PBE gives hcp Re (under biaxial strain of -2.4% in the (0001) plane) a volume of 14.5 Å³/atom. In experiments on unstrained Re (P63/mmc), the volume is 14.71 Å³/atom (diffraction).
r2SCAN+D3(BJ) gives rock-salt AgBr (space group Fm3̄m, No. 225) a volume of 23.7 Å³/atom. Measurements on AgBr (Fm-3m) find a volume of 24.07 Å³/atom (diffraction).
PBEsol predicts that GaScN₂ (space group P3m1, No. 156) (under biaxial strain of +2% in the (0001) plane) has a volume of 12.9 Å³/atom.
PBEsol gives HfTiN2 (space group P4/nmm) a volume of 10.5 Å³/atom.
PBEsol predicts that Al₃Co (space group P4/mmm, No. 123) has a volume of 13.9 Å³/atom.
r2SCAN predicts that AlGaAs₂ (space group P3m1, No. 156) (at a pressure of 8 GPa) has a volume of 20.9 Å³/atom.
r2SCAN gives rock-salt NbC (space group Fm-3m) (at 6 GPa) a volume of 11.0 Å³/atom. Experiment gives NbC (Fm-3m) at ambient pressure a volume of 11.16 Å³/atom (diffraction).
PW91 predicts that cubic perovskite CdCsBr₃ (space group Pm3̄m, No. 221) has a volume of 35.1 Å³/atom. When it is measured, the volume is 30.28 Å³/atom (diffraction).
r2SCAN predicts that PbF2 (space group Fm-3m) (at 10 GPa) has a volume of 15.6 Å³/atom. Measurements on PbF2 (Fm-3m) at ambient pressure find a volume of 18.02 Å³/atom (diffraction).
PET-OMat-S (machine-learned potential) predicts that vacancy-ordered double perovskite SnCs₂Cl₆ (space group Fm3̄m, No. 225) has a volume of 34.6 Å³/atom. When SnCs2Cl6 (Fm-3m) is measured, the volume is 30.78 Å³/atom (diffraction).
MACE-MPA-0 (machine-learned potential) gives rutile SnO₂ (under biaxial strain of -1.5% in the (001) plane) a volume of 12.3 Å³/atom. Experiment gives unstrained SnO2 (P42/mnm) a volume of 11.91 Å³/atom (diffraction).
r2SCAN gives NiAs-type SnAu a volume of 23.0 Å³/atom. Measurements on it find a volume of 22.35 Å³/atom (diffraction).
PET-OMAD-S (machine-learned potential) gives wurtzite ZnTe (space group P63mc) (at 1.5 GPa) a volume of 27.2 Å³/atom. Experiment gives ZnTe (P63mc) at ambient pressure a volume of 27.59 Å³/atom (diffraction).
PBEsol gives Si4GeC3 (space group P-43m) a volume of 12.6 Å³/atom.
LDA predicts that rock-salt TaC (at a pressure of 8 GPa) has a volume of 10.5 Å³/atom. In the lab, TaC (Fm-3m) at ambient pressure shows a volume of 11.04 Å³/atom (diffraction).
PBE predicts that rock-salt CaSe (space group Fm3̄m, No. 225) (+1.5% [001] uniaxial strain) has a volume of 26.7 Å³/atom.
PET-OMAD-S (machine-learned potential) predicts that L12 Cu₃Al has a volume of 12.0 Å³/atom.
PET-OMat-S (machine-learned potential) gives CaMg2N2 (space group P-3m1) a volume of 13.4 Å³/atom.
LDA predicts that HgTe (space group F4̄3m, No. 216) (at a pressure of 6 GPa) has a volume of 30.1 Å³/atom. Measurements on HgTe (F-43m) at ambient pressure find a volume of 33.50 Å³/atom (diffraction).
r2SCAN+rVV10+SOC gives WTaN2 (space group P3m1) a volume of 12.3 Å³/atom.
PBE gives B1 TiC a volume of 10.2 Å³/atom. In the lab, it shows a volume of 10.13 Å³/atom (diffraction).
PBEsol gives zinc-blende ZnO (at a pressure of 12 GPa) a volume of 11.0 Å³/atom. As measured, ZnO (P63mc) at ambient pressure has a volume of 11.80 Å³/atom (diffraction).
PBEsol predicts that WHfN₂ (space group P6̄m2, No. 187) has a volume of 10.8 Å³/atom.
r2SCAN predicts that rock-salt SrS (space group Fm3̄m, No. 225) (under biaxial strain of +1.5% in the (001) plane) has a volume of 28.3 Å³/atom. In the lab, unstrained SrS (Fm-3m) shows a volume of 27.27 Å³/atom (diffraction).